First-principles data

crystal	symmetry	system	method	result	experiment
Ga2In2AlN5	R-3m	-	LDA	directionally averaged hole effective mass (harmonic mean) 0.660 m_0	-
K2CoF2Br2	C2/m	-	TPSSh	calculated energy gap 3.2 eV	-
SeOF2	Pca2_1, no. 29	4 GPa	rVV10	average volume per atom 14 Å³/atom	SeOF2 (Pca21) at ambient pressure: volume = 16.44 Å³/atom (diffraction)
ordered Cs0.2Na0.8H	C2/m, no. 12	-	PBEsol	electron band mass 0.72 m_0	-
intermetallic Co3Cu	P4/mmm, no. 123	-	SevenNet-l3i5 (machine-learned potential)	bulk elastic modulus 157 GPa	-
NaC (sodium carbide)	Immm, no. 71	-	HSE06	E_form 0.2 eV/atom	Na2C2 (I41/acd): formation enthalpy = 17.18 kJ/mol (298 K)
CdSnN2 (cadmium tin nitride)	I-42d, no. 122	-	PET-OMat-S (machine-learned potential)	lowest zone-center optical phonon frequency (negative if imaginary) 98.99 1/cm	-
Zn2PN3	Cmc21	-1% uniaxial strain along [100]	HSE06	calculated direct band gap 4.955 eV	-